| formula | space group | case | method | remark | result | measured |
|---|---|---|---|---|---|---|
| C10H4Cl4N2O2 | C2/c | at 1.5 GPa | r2SCAN+D3(BJ) | - | lattice constant a 17.35 Å; lattice constant b 3.991 Å; lattice constant c 17.20 Å; density 2.023 g/cm³; mean distance to the nearest neighbour 1.347 Å; shortest distance from C to its first shell of neighbours 1.083 Å | - |
| Ir5Au | Cmmm | - | r2SCAN meta-GGA | - | lattice constant a 3.887 Å; lattice constant b 11.78 Å; lattice constant c 3.880 Å; density 21.64 g/cm³; mean distance to the nearest neighbour 2.687 Å; shortest distance from Au to its first shell of neighbours 2.746 Å | - |
| C₈H₂₀Cu₂I₂N₄S₄ | P1̄, #2 | - | r2SCAN+D3(BJ) | - | lattice constant a 7.372 Å; lattice constant b 7.934 Å; lattice constant c 9.261 Å; density 2.346 g/cm³; mean distance to the nearest neighbour 1.286 Å; shortest distance from I to its first shell of neighbours 2.633 Å | a = 7.429, b = 8.076, c = 9.614 Å (single crystal, 296 K, single-crystal X-ray diffraction, on the paper's own axes) |
| RuCuZn₂ | P4/mmm, #123 | - | r2SCAN meta-GGA | - | lattice constant a 3.962 Å; lattice constant c 3.302 Å; density 9.463 g/cm³; mean distance to the nearest neighbour 2.579 Å; shortest distance from Ru to another atom 2.579 Å | - |
| Hf3Zr6Ti3Fe2Se4 | P31m | at 1.5 GPa | r2SCAN meta-GGA | - | lattice constant a 7.394 Å; lattice constant c 6.896 Å; density 8.412 g/cm³; mean distance to the nearest neighbour 2.663 Å; shortest distance from Ti to its first shell of neighbours 2.784 Å; longest distance from Ti to its first shell of neighbours 3.474 Å | - |
| CaAl2Te4 | I422 | +3% biaxial strain in the (110) plane | HSE06 hybrid DFT | - | lattice constant a 8.204 Å; lattice constant c 6.877 Å; density 4.341 g/cm³; mean distance to the nearest neighbour 2.755 Å; shortest distance from Te to its first shell of neighbours 2.635 Å; longest distance from Te to its first shell of neighbours 2.651 Å | - |
| Hf₃Mn₂Ag | P4/mmm, #123 | - | r2SCAN meta-GGA | - | lattice constant a 3.158 Å; lattice constant c 10.17 Å; density 12.33 g/cm³; mean distance to the nearest neighbour 2.730 Å; shortest distance from Hf to its first shell of neighbours 2.650 Å; longest distance from Hf to its first shell of neighbours 3.158 Å | - |
| Fe₂TlTe₃ | Cmcm, #63 | parallel spins | DFT (PBEsol) | - | lattice constant a 9.773 Å; lattice constant b 12.27 Å; lattice constant c 5.034 Å; density 7.688 g/cm³; mean distance to the nearest neighbour 2.628 Å | - |
| In5AsAlP7 | R3m | -3% biaxial strain in the (0001) plane | r2SCAN meta-GGA | - | lattice constant a 4.066 Å; lattice constant c 68.79 Å; density 4.516 g/cm³; mean distance to the nearest neighbour 2.453 Å; shortest distance from As to its first shell of neighbours 2.326 Å; longest distance from As to its first shell of neighbours 2.359 Å | - |
| Ta₃NbRu₄ | I4/mmm, #139 | +1.6% [110] uniaxial strain | r2SCAN meta-GGA | - | lattice constant a 4.338 Å; lattice constant c 13.58 Å; density 13.52 g/cm³; mean distance to the nearest neighbour 2.718 Å; shortest distance from Ta to its first shell of neighbours 2.681 Å; longest distance from Ta to its first shell of neighbours 3.391 Å | - |
| wurtzite CdSe | P63mc | +1.2% uniaxial strain along [1-100] | HSE06 hybrid DFT | - | lattice constant a 4.381 Å; lattice constant c 7.067 Å; density 5.459 g/cm³; mean distance to the nearest neighbour 2.662 Å; shortest distance from Cd to its first shell of neighbours 2.662 Å; longest distance from Cd to its first shell of neighbours 2.667 Å | unstrained CdSe (P63mc): a = 6.05 Å; unstrained CdSe (wurtzite, P63mc): density 5.6738 g/cm³ (298 K, X-ray density) |
| Cd₃ZnSe₃Te | Pm, #6 | - | r2SCAN meta-GGA | - | lattice constant a 7.078 Å; lattice constant b 4.337 Å; lattice constant c 7.493 Å; density 5.539 g/cm³; mean distance to the nearest neighbour 2.580 Å; β of the conventional cell 90.32 ° | - |
| MgHg₃S₄ | R3m, #160 | +1% [11̄00] uniaxial strain | HSE06 hybrid DFT | - | lattice constant a 4.177 Å; lattice constant c 40.41 Å; density 6.201 g/cm³; mean distance to the nearest neighbour 2.524 Å; shortest distance from S to its first shell of neighbours 2.452 Å; longest distance from S to its first shell of neighbours 2.569 Å | - |
| HfNbPtS₆ | P3m1, #156 | +2% [112̄0] uniaxial strain | r2SCAN+D3(BJ) | - | lattice constant a 3.518 Å; lattice constant c 16.87 Å; density 5.977 g/cm³; mean distance to the nearest neighbour 2.460 Å; shortest distance from Hf to its first shell of neighbours 2.506 Å; longest distance from Hf to its first shell of neighbours 2.523 Å | - |
| CS14 | R-3m | - | HSE06+D3 | - | lattice constant a 11.05 Å; lattice constant c 11.87 Å; density 1.829 g/cm³; mean distance to the nearest neighbour 1.939 Å; shortest distance from C to its first shell of neighbours 1.542 Å; longest distance from C to its first shell of neighbours 1.542 Å | a = 10.668, c = 11.551 Å (rhombohedral, single crystal, X-ray diffraction) |
| Cs₄Na₄Tl₄BiSb₃ | R3m, #160 | - | DFT (PBEsol) | - | lattice constant a 10.38 Å; lattice constant c 19.63 Å; density 5.482 g/cm³; mean distance to the nearest neighbour 3.262 Å | - |
| TiTa₂W₅ | Pm, #6 | - | r2SCAN meta-GGA | - | lattice constant a 5.502 Å; lattice constant b 4.531 Å; lattice constant c 5.542 Å; density 16.91 g/cm³; mean distance to the nearest neighbour 2.743 Å; β of the conventional cell 109.2 ° | - |
| NbMoPt₆ | P4/mmm, #123 | under biaxial strain of -1% in the (001) plane | DFT (PBEsol) | - | lattice constant a 3.900 Å; lattice constant c 7.959 Å; density 18.64 g/cm³; mean distance to the nearest neighbour 2.758 Å; shortest distance from Nb to its first shell of neighbours 2.758 Å; longest distance from Nb to its first shell of neighbours 2.784 Å | - |
| Pd₅CuCd₄ | P4/mmm, #123 | +4.5% [110] uniaxial strain | r2SCAN meta-GGA | - | lattice constant a 3.146 Å; lattice constant c 16.63 Å; density 10.55 g/cm³; mean distance to the nearest neighbour 2.736 Å; shortest distance from Pd to its first shell of neighbours 2.606 Å; longest distance from Pd to its first shell of neighbours 3.146 Å | - |
| SnSeTe | C2/m, #12 | under biaxial strain of +1% in the (100) plane | DFT (PBEsol) | - | lattice constant a 12.91 Å; lattice constant b 4.100 Å; lattice constant c 7.156 Å; density 6.550 g/cm³; mean distance to the nearest neighbour 2.856 Å; shortest distance from Te to its first shell of neighbours 2.967 Å | - |
| Fe₂Rh₅Pt | I4/mmm, #139 | - | r2SCAN meta-GGA | - | lattice constant a 5.374 Å; lattice constant c 7.587 Å; density 12.45 g/cm³; mean distance to the nearest neighbour 2.685 Å; shortest distance from Rh to its first shell of neighbours 2.685 Å; longest distance from Rh to its first shell of neighbours 2.687 Å | - |
| CO2 | P42/mnm | - | HSE06+D3 | doubtful: two programs disagree under rVV10 | lattice constant a 4.339 Å | - |
| cubic titanium disulfide | - | - | r2SCAN meta-GGA | - | lattice constant a 9.813 Å; density 3.148 g/cm³; mean distance to the nearest neighbour 2.428 Å | TiS2 (P-3m1): density 3.24 g/cm³ |
| ScFeSi | Pnma, #62 | - | r2SCAN meta-GGA | - | lattice constant a 6.530 Å; lattice constant b 4.032 Å; lattice constant c 6.596 Å; density 4.930 g/cm³; mean distance to the nearest neighbour 2.431 Å | - |
| Ga₂PAs | Cm, #8 | - | r2SCAN meta-GGA | - | lattice constant a 13.03 Å; lattice constant b 3.930 Å; lattice constant c 6.807 Å; density 4.748 g/cm³; mean distance to the nearest neighbour 2.384 Å; β of the conventional cell 100.0 ° | - |
| ZrNbSe₄ | P2/m, #10 | - | r2SCAN+rVV10 | - | lattice constant a 6.213 Å; lattice constant b 3.624 Å; lattice constant c 6.310 Å; density 5.844 g/cm³; mean distance to the nearest neighbour 2.627 Å; β of the conventional cell 90.21 ° | - |
| TaRh₂Al | P4/mmm, #123 | -1% [110] uniaxial strain | r2SCAN meta-GGA | - | lattice constant a 2.877 Å; lattice constant c 6.936 Å; density 11.97 g/cm³; mean distance to the nearest neighbour 2.610 Å; shortest distance from Rh to its first shell of neighbours 2.555 Å; longest distance from Rh to its first shell of neighbours 3.129 Å | - |
| Sc₂Mo₂BC₂ | P1, #1 | - | r2SCAN meta-GGA | - | lattice constant a 5.755 Å; lattice constant b 6.394 Å; lattice constant c 6.405 Å; density 5.589 g/cm³; mean distance to the nearest neighbour 2.143 Å | - |
| Hg₂Zn₃S₅ | R3m, #160 | - | HSE06 hybrid DFT | - | lattice constant a 3.960 Å; lattice constant c 49.17 Å; density 5.650 g/cm³; mean distance to the nearest neighbour 2.389 Å; shortest distance from S to its first shell of neighbours 2.334 Å; longest distance from S to its first shell of neighbours 2.529 Å | - |
| Ta4V6GeSi | P-3m1 | +1% biaxial strain in the (0001) plane | r2SCAN meta-GGA | - | lattice constant a 4.996 Å; lattice constant c 8.296 Å; density 10.47 g/cm³; mean distance to the nearest neighbour 2.607 Å; shortest distance from V to its first shell of neighbours 2.415 Å; longest distance from V to its first shell of neighbours 2.581 Å | - |
| Ir2Ni | P-3m1 | +1.5% biaxial strain in the (11-20) plane | r2SCAN meta-GGA | - | lattice constant a 2.705 Å; lattice constant c 6.429 Å; density 18.28 g/cm³; mean distance to the nearest neighbour 2.595 Å; shortest distance from Ir to its first shell of neighbours 2.595 Å; longest distance from Ir to its first shell of neighbours 2.750 Å | - |
| PtNi₈ | I4/mmm, #139 | FM | r2SCAN meta-GGA | - | lattice constant a 7.520 Å; lattice constant c 3.546 Å; density 11.01 g/cm³; mean distance to the nearest neighbour 2.447 Å | - |